PrH2 (Fm-3m) | revPBE | length of lattice vector a 5.593 Å; vs measured: a = 5.516 Å (fluorite, 298 K)
rhombohedral lanthanum aluminum oxide | r2SCAN+D4 | length of lattice vector a 5.355 Å | cell length c 13.079 Å; vs measured: a = 3.791 Å (rhombohedral perovskite, pseudocubic cell)
A7 elemental antimony | MS2 | length of lattice vector a 4.338 Å | cell length c 11.025 Å; vs measured: a = 4.31, c = 11.279 Å (powder, 298 K)
olivine-type Mg2GeSe4 | DFT-r2SCAN | length of lattice vector a 13.511 Å | length of lattice vector b 7.858 Å | cell length c 6.344 Å
Ru2Ge3 (P-4c2) | vdW-DF2 | length of lattice vector a 5.956 Å | cell length c 9.763 Å; vs measured: a = 5.709 Å (tetragonal Ru2Si3 type, x-ray diffraction)
cotunnite-type calcium dihydride (Pnma, No. 62) | vdW-DF-cx | length of lattice vector a 5.833 Å | length of lattice vector b 3.539 Å | cell length c 6.719 Å; vs measured: a = 5.945, b = 3.592, c = 6.805 Å (powder X-ray diffraction, on the paper's own axes)
tetragonal dimolybdenum nitride | MS2 | length of lattice vector a 4.235 Å | cell length c 7.929 Å; vs measured: a = 4.21, c = 8.06 Å (tetragonal)
orthorhombic palladium disulfide | rVV10 | length of lattice vector a 5.586 Å | length of lattice vector b 5.662 Å | cell length c 7.528 Å; vs measured: a = 5.46, b = 5.541, c = 7.531 Å (diffraction, on the paper's own axes)
Tl2BiP2S7 (C2/c, No. 15) | DFT-HSE06 | length of lattice vector a 23.487 Å | length of lattice vector b 6.800 Å | cell length c 19.248 Å | angle β between lattice vectors a and c 119.80 deg
marcasite-type osmium diantimonide | BEEF-vdW | length of lattice vector a 6.043 Å | length of lattice vector b 6.801 Å | cell length c 3.267 Å; vs measured: a = 5.941, b = 6.687, c = 3.211 Å (diffraction, on the paper's own axes)
SrMgSnSe4 (Fdd2) | LAK | length of lattice vector a 22.292 Å | length of lattice vector b 22.332 Å | cell length c 13.621 Å; vs measured: a = 21.76, b = 21.858, c = 13.406 Å (293 K, diffraction, on the paper's own axes)
Ce7Ni3 (P63mc, No. 186) | DFT-PBE | length of lattice vector a 9.561 Å | cell length c 5.988 Å
GdFe3(BO3)4 (R32) | r2SCANh | length of lattice vector a 9.547 Å | cell length c 7.571 Å; vs measured: a = 9.52, c = 7.544 Å (trigonal huntite type, single crystal, 293 K, hexagonal setting, single-crystal X-ray diffraction)
CaFe2O4-type strontium indium oxide | r2SCAN+D4 | length of lattice vector a 9.823 Å | length of lattice vector b 3.269 Å | cell length c 11.506 Å; vs measured: a = 9.809, b = 3.265, c = 11.449 Å (diffraction, on the paper's own axes)
NiCr2O4 (Fd-3m) | revPBE | length of lattice vector a 8.399 Å; vs measured: a = 8.299 Å (spinel, powder, XRD)
La10OSe14 (I41/acd) | r2SCAN+rVV10 | length of lattice vector a 15.925 Å | cell length c 21.052 Å; vs measured: a = 15.888, c = 21.014 Å (153 K, diffraction)
SrBi2O6 (P-31m, No. 162) | AM05 | length of lattice vector a 5.577 Å | cell length c 5.408 Å; vs measured: a = 5.541, c = 5.34 Å (diffraction)
HfRh3 (Pm-3m) | optB88-vdW | length of lattice vector a 3.940 Å; vs measured: a = 3.912 Å (Cu3Au type)
Ba6SbB3S12 (P21/c, No. 14) | r2SCANh | length of lattice vector a 12.976 Å | length of lattice vector b 21.213 Å | cell length c 8.499 Å | angle β between lattice vectors a and c 101.89 deg
BiCdO2Cl (P21/m, No. 11) | B3LYP (remark: it relaxed far from the starting structure) | length of lattice vector a 6.630 Å | length of lattice vector b 4.244 Å | cell length c 7.677 Å | angle β between lattice vectors a and c 92.00 deg; vs measured: a = 7.588, b = 4.14, c = 6.059 Å (293 K, powder X-ray diffraction, on the paper's own axes)
spinel ZFO (Fd-3m, No. 227) | DFT-PBEsol | length of lattice vector a 8.067 Å; vs measured: a = 8.44 Å (spinel, 298 K, furnace reacted at 800 C, slightly off stoichiometry, about 5% unreacted oxides, powder X-ray diffraction)
Rh2Si (Pnma) | r2SCAN+D3 | length of lattice vector a 5.404 Å | length of lattice vector b 3.908 Å | cell length c 7.350 Å; vs measured: a = 5.41, b = 3.93, c = 7.38 Å (X-ray diffraction, on the paper's own axes)
HgIn2S4 (Fd-3m) | optB86b-vdW | length of lattice vector a 10.963 Å; vs measured: a = 10.812 Å (spinel)
monoclinic germanium monophosphide (C2/m, No. 12) | PBE+D3 | length of lattice vector a 14.461 Å | length of lattice vector b 3.674 Å | cell length c 8.984 Å | angle β between lattice vectors a and c 97.44 deg; vs measured: a = 15.14, b = 3.638, c = 9.19 Å (on the paper's own axes)
cesium tin triiodide (Pnma, No. 62) | AM05 (remark: it relaxed far from the starting structure) | length of lattice vector a 8.835 Å | length of lattice vector b 12.375 Å | cell length c 8.591 Å; vs measured: a = 10.35, b = 4.763, c = 17.684 Å (300 K, X-ray diffraction, on the paper's own axes)
beryllium (P63/mmc, No. 194) | rev-vdW-DF2 | length of lattice vector a 2.262 Å | cell length c 3.551 Å; vs measured: a = 2.286, c = 3.584 Å (α, hP2, 298 K)
hexagonal La2O3 (P-3m1) | DFT-PBEsol | length of lattice vector a 3.906 Å | cell length c 6.040 Å; vs measured: a = 3.938, c = 6.142 Å (hexagonal)
Sc5Si3 (P63/mcm, No. 193) | DFT-HSE06 | length of lattice vector a 7.862 Å | cell length c 5.827 Å; vs measured: a = 7.861, c = 5.812 Å (cell quoted from ICSD entry 23932)
alpha-V2O5 (Pmmn) | DFT-HSE06 | length of lattice vector a 3.547 Å | length of lattice vector b 11.306 Å | cell length c 4.824 Å; vs measured: a = 11.52 Å (oP14, on the paper's own axes)
beta-disodium disulfide | r2SCAN-L | length of lattice vector a 4.430 Å | cell length c 10.175 Å; vs measured: a = 4.494, c = 10.228 Å (β, Li2O2 type, X-ray diffraction)
chalcopyrite AgGaS2 (I-42d) | vdW-DF-cx | length of lattice vector a 5.706 Å | cell length c 10.442 Å; vs measured: a = 5.755, c = 10.28 Å (chalcopyrite, 298 K)
trigonal strontium digermanide | r2SCAN+D4 | length of lattice vector a 4.113 Å | cell length c 5.141 Å; vs measured: a = 4.104, c = 5.165 Å (diffraction)